{"compound": "trigonal RuCoNi", "space_group": "P3m1", "method": "rSCAN", "DOS near E_F (about ±0.2 eV) [states/eV per atom]": 1.124, "average v_F [10⁵ m/s]": 3.369, "spin polarization near E_F [%]": -17.26, "largest single-site spin moment (m_max) [μB]": 2.016}
{"compound": "trigonal ZrMoN₂", "space_group": "P3̄m1", "system": "under 5 GPa", "method": "LDA", "remark": "doubtful", "DOS near E_F (about ±0.2 eV) [states/eV per atom]": 0.305}
{"compound": "Heusler FeCo₂Si", "system": "+0.5% (001) biaxial strain", "method": "PBEsol", "remark": "doubtful", "DOS near E_F (about ±0.2 eV) [states/eV per atom]": 0.873, "spin polarization near E_F [%]": -57.06}
{"compound": "tetragonal FeSi₂", "system": "uniaxial strain ∥ [100]: +1.5%, transverse dimensions constant", "method": "LAK", "DOS near E_F (about ±0.2 eV) [states/eV per atom]": 0.325, "average v_F [10⁵ m/s]": 2.600, "strain energy per atom [meV atom⁻¹]": 3.042, "σ (uniaxial, tension positive) [GPa]": 5.369}
{"compound": "orthorhombic W₂C", "space_group": "Pnnm", "method": "PBEsol", "DOS near E_F (about ±0.2 eV) [states/eV per atom]": 0.500, "G_VRH [GPa]": 182.3, "isotropic Young's modulus in the Voigt–Reuss–Hill (VRH) scheme [GPa]": 467.2, "relative total energy (Pbcn phase taken as zero) [meV atom⁻¹]": 4.82, "Poisson's ratio (Hill)": 0.281, "speed of sound (longitudinal, polycrystalline) [km/s]": 5.918, "observed": "W2C (P-31m): Poisson's ratio 0.286 (polycrystal); W2C (phase not stated): Young's modulus 419.72 GPa (293 K)"}
{"compound": "rhombohedral MoIr", "space_group": "R3̄m", "system": "+4.5% (0001) biaxial strain", "method": "PBE+SOC", "DOS near E_F (about ±0.2 eV) [states/eV per atom]": 0.891, "average v_F [10⁵ m/s]": 5.494}
{"compound": "trigonal Mo₂Pt₃", "space_group": "P3̄m1", "method": "vdW-DF-C09", "DOS near E_F (about ±0.2 eV) [states/eV per atom]": 1.260}
{"compound": "hexagonal VMoTe₄", "space_group": "P6̄m2", "system": "keeping the WMoTe₄ lattice", "method": "PBE", "remark": "doubtful", "DOS near E_F (about ±0.2 eV) [states/eV per atom]": 0.175, "spin polarization near E_F [%]": -28.23}
{"compound": "zeta′-Ag₂Ga", "system": "-0.5% (0001) biaxial strain", "method": "PBE", "remark": "doubtful", "DOS near E_F (about ±0.2 eV) [states/eV per atom]": 0.296}
{"compound": "PtBi2", "space_group": "I4/mmm", "system": "+1% biaxial strain in the (001) plane", "method": "optB88-vdW", "DOS near E_F (about ±0.2 eV) [states/eV per atom]": 0.483, "strain energy per atom [meV atom⁻¹]": 1.489, "⟨σ_∥⟩ (tension positive) [GPa]": 0.822}
{"compound": "HfPdSi2", "space_group": "Pmc21", "method": "r2SCAN", "DOS near E_F (about ±0.2 eV) [states/eV per atom]": 0.283}
{"compound": "orthorhombic Nb₂TiC₃", "space_group": "Immm", "method": "PBEsol", "DOS near E_F (about ±0.2 eV) [states/eV per atom]": 0.331}
{"compound": "hexagonal ReSSe", "space_group": "P6₃mc", "system": "under 1 GPa", "method": "rev-vdW-DF2", "DOS near E_F (about ±0.2 eV) [states/eV per atom]": 0.735}
{"compound": "MnFeCo3Ni3", "space_group": "P-4m2", "system": "+2% biaxial strain in the (001) plane", "method": "PBEsol", "DOS near E_F (about ±0.2 eV) [states/eV per atom]": 1.120, "spin polarization near E_F [%]": -20.14, "largest single-site spin moment (m_max) [μB]": 2.847}
{"compound": "CaCu5-type SrCu₅", "system": "(0001) biaxial strain, ε_∥ = +4.5%, ε_⊥ = 0", "method": "PBE", "DOS near E_F (about ±0.2 eV) [states/eV per atom]": 0.426, "strain energy per atom [meV atom⁻¹]": 30.15, "⟨σ_∥⟩ (tension positive) [GPa]": 6.027}
{"compound": "monoclinic CoCuAl₅", "space_group": "Cm", "system": "+1% (010) biaxial strain", "method": "PBE", "DOS near E_F (about ±0.2 eV) [states/eV per atom]": 0.452, "strain energy per atom [meV atom⁻¹]": 0.985, "⟨σ_∥⟩ (tension positive) [GPa]": 1.236}
{"compound": "HfTiTe6", "system": "sheet", "method": "rSCAN", "DOS near E_F (about ±0.2 eV) [states/eV per atom]": 0.321}
{"compound": "hexagonal Re₃As₂S₃", "space_group": "P6̄2m", "method": "PBE", "DOS near E_F (about ±0.2 eV) [states/eV per atom]": 0.596}
{"compound": "tetragonal Bi₂FeAlO₆", "space_group": "P4/mmm", "system": "under 1.5 GPa", "method": "optB88-vdW", "DOS near E_F (about ±0.2 eV) [states/eV per atom]": 0.328, "spin polarization near E_F [%]": -61.25}
{"compound": "BaMnWSiO6", "space_group": "F-43m", "method": "PBE", "DOS near E_F (about ±0.2 eV) [states/eV per atom]": 0.423, "spin polarization near E_F [%]": 5.77, "largest single-site spin moment (m_max) [μB]": 3.873}
{"compound": "SrCuNiAs2", "space_group": "I-4m2", "method": "PBEsol", "DOS near E_F (about ±0.2 eV) [states/eV per atom]": 0.379}
{"compound": "tetragonal AgGaSn", "space_group": "I4mm", "system": "(001) biaxial strain, ε_∥ = +2%, ε_⊥ = 0", "method": "LDA", "DOS near E_F (about ±0.2 eV) [states/eV per atom]": 0.441}
{"compound": "Mg2Mn2N", "space_group": "P4/mmm", "method": "LDA", "remark": "not the ground state", "DOS near E_F (about ±0.2 eV) [states/eV per atom]": 0.793, "spin polarization near E_F [%]": -29.53, "largest single-site spin moment (m_max) [μB]": 3.978}
{"compound": "LiAuCuTl", "space_group": "F-43m", "method": "vdW-DF-C09", "DOS near E_F (about ±0.2 eV) [states/eV per atom]": 0.267, "average v_F [10⁵ m/s]": 11.94}